MoS₄Sn (I4̄) by r2SCAN (remark: doubtful: two programs disagree under PBEsol) → cell volume per atom 28.9 Å³/atom
AuLiIn2O4 (P-6m2), at 4 GPa by LDA → cell volume per atom 13.3 Å³/atom
A15 V3Au (Pm-3n), -0.8% biaxial strain in the (110) plane by PBEsol → cell volume per atom 13.8 Å³/atom [measured: unstrained V3Au (Pm-3m): volume 15.57 Å³/atom (diffraction)]
ordered AlP₀.₆₂₅Sb₀.₃₇₅ (Pm) by PBEsol → cell volume per atom 23.3 Å³/atom
CNbW (P4/nmm) by PBEsol → cell volume per atom 12.9 Å³/atom
KORb (R3̄m) by TPSS → cell volume per atom 24.6 Å³/atom
In6AsSb5 (Pmm2) by PBEsol → cell volume per atom 33.5 Å³/atom
HLi (R3m) by r²SCAN+D4 → cell volume per atom 8.1 Å³/atom [measured: HLi (Fm-3m): volume 8.45 Å³/atom (diffraction)]
MgCdHg2Te4 (P3m1) by r2SCAN → cell volume per atom 35.0 Å³/atom
B₂S₄Sr (Cccm) by r2SCAN → cell volume per atom 19.6 Å³/atom [measured: B2S4Sr (R-3): volume 21.93 Å³/atom (diffraction)]
BaIrO₆Sn (P312) by LDA (remark: not the ground state; doubtful) → cell volume per atom 15.0 Å³/atom
ZrAgCu (I4mm) by r2SCAN → cell volume per atom 17.1 Å³/atom
Zr8CuRuRh2 (I4/mmm) by PET-OMAD-S (machine-learned potential) → cell volume per atom 18.6 Å³/atom
Ga₂N₄SnZn (I4̄) by PBEsol → cell volume per atom 12.3 Å³/atom
Ag₂InO₄ (I4₁/a) by r2SCAN → cell volume per atom 12.0 Å³/atom
CuZnIn2 (P63/mmc) by PBEsol → cell volume per atom 19.3 Å³/atom
cubic BaO₃Zr by PBEsol → cell volume per atom 14.6 Å³/atom [measured: volume 14.73 Å³/atom (diffraction)]
ordered MgSe₀.₅Te₀.₅ (P4/mmm) by r2SCAN → cell volume per atom 23.5 Å³/atom
BiCaIMg (R3̄m) by HSE06+D3 → cell volume per atom 34.7 Å³/atom
CuCd2GaSe4 (I-4), -1.2% biaxial strain in the (110) plane by r2SCAN → cell volume per atom 24.8 Å³/atom
delafossite AgInO2 (R-3m), -2.4% uniaxial strain along [1-100] by optB86b-vdW → cell volume per atom 14.8 Å³/atom [measured: unstrained AgInO2 (R-3m): volume 14.63 Å³/atom (diffraction)]
AsGdO₄ (I4₁/amd) by PBE0 → cell volume per atom 13.6 Å³/atom
Cd₃Pt (Pmmm) by HISS → cell volume per atom 18.8 Å³/atom
Cu₂HfRb₂S₄ (C222) by LDA+U → cell volume per atom 22.4 Å³/atom
BO₄Sb (F4̄3m) by MACE-MPA-0 (machine-learned potential) → cell volume per atom 18.8 Å³/atom
MgNaO₂Rb (C2/c), (001) plane strained biaxially by +3% by B3LYP → cell volume per atom 16.9 Å³/atom
Ba₂GeO₆Zr (Fm3̄m) by rigid-ion Morse (force field) → cell volume per atom 13.2 Å³/atom
ordered ScP₀.₅Sb₀.₅ (P4/mmm) by TM → cell volume per atom 21.7 Å³/atom
CN₃Zr₄ (R3̄m), P = 9 GPa by PET-MAD-S 1.6 (machine-learned potential) → cell volume per atom 11.9 Å³/atom
ordered PbSe₀.₅S₁.₅ (Pm) by PET-OMat-S (machine-learned potential) → cell volume per atom 29.4 Å³/atom
triclinic CuWO4 (P-1) by PBEsol (remark: not the ground state) → cell volume per atom 11.1 Å³/atom [measured: volume 11.10 Å³/atom (diffraction)]
Ga₃Sc₄Si₅ (Cm) by r2SCAN → cell volume per atom 17.3 Å³/atom